DFT results

[r²SCAN] LaPd₂P₂ (space group I4/mmm), +1.2% biaxial strain in the (001) plane: volume = 18 Å³ per atom
[PBE] InYAl₂N₄ (space group Pmm2): volume = 13 Å³ per atom
[PBE] HoCoPdSn3 (space group Pbcm): volume = 21 Å³ per atom
[PBEsol] WTiC2 (space group R-3m): volume = 10 Å³ per atom
[LDA] Zr₂CN (space group P4/mmm), +3% biaxial strain in the (100) plane: volume = 13 Å³ per atom
[GFN1-xTB (tight binding)] CuPt-ordered AlGaAs₂: volume = 23 Å³ per atom
[PET-OMat-S (machine-learned potential)] Fe₃NiB₄ (space group Pm): volume = 8 Å³ per atom
[MEAM (force field)] B2 NiMn (space group Pm3̄m): volume = 12 Å³ per atom; vs measured: volume 13.23 Å³/atom (diffraction)
[SevenNet-0+D3(BJ) (machine-learned potential)] TiSiO4 (space group P-6m2): volume = 21 Å³ per atom
[PET-MAD-S 1.6 (machine-learned potential)] Ge5C3 (space group Cm), +1.5% biaxial strain in the (001) plane: volume = 15 Å³ per atom
[PBE] tetragonal hafnium dioxide: volume = 11 Å³ per atom; vs measured: HfO2 (P21/c): volume 11.53 Å³/atom (diffraction)
[MACE-MPA-0+D3(BJ) (machine-learned potential)] Mg₂SnSiO₆ (space group R3), +0.75% biaxial strain in the (10-10) plane: volume = 10 Å³ per atom